Calculated properties

Ba2SeH2 [P-3m1], (10-11)-oriented surface, 10.4 Å thick by HISS → computed lowest direct bandgap 3.081 eV
Ag5F4Br [I4/m] by HSEsol → computed lowest direct bandgap 1.846 eV
Ag2CuPS4 [I-4], (100)-oriented surface, 11.1 Å thick by HSE03 → computed lowest direct bandgap 2.746 eV
CsAuSe3 [C2/c] by HSE → computed lowest direct bandgap 2.332 eV
lithium azide (LiN3) [C2/m], (010) surface, 9.9 Å film by HSE → computed lowest direct bandgap 5.269 eV
Fr2SnI4 [I4/mmm] by HSE → computed lowest direct bandgap 1.445 eV
La2SnO5 [Pbam], (100) surface, 9.8 Å film by HISS → computed lowest direct bandgap 4.490 eV
ordered Ga0.2Al0.8As0.2Sb0.8 [Imm2], (010)-oriented surface, 10.7 Å thick by HSE → computed lowest direct bandgap 1.446 eV
lithium oxide (Li2O) [P42/mnm], (101)-oriented surface, 10.0 Å thick by sX-LDA → computed lowest direct bandgap 4.107 eV
Pb2HgO2Cl2 [C2/m], (010)-oriented surface, 7.8 Å thick by r²SCAN → computed lowest direct bandgap 3.044 eV
lanthanum scandate (LaScO3) [P21/m], (001)-oriented surface, 12.8 Å thick by HSE → computed lowest direct bandgap 4.816 eV [experiment: bulk LaScO3 (Pnma): band gap 6.0 eV (onset of optical conductivity)]
GaAl4N2As3 [R3m], (11-20)-oriented surface, 7.3 Å thick by r²SCAN (remark: doubtful: the cells may differ in a second way, such as a distortion that only some of them made, so their differences needn't come from the stated change) → computed lowest direct bandgap 1.830 eV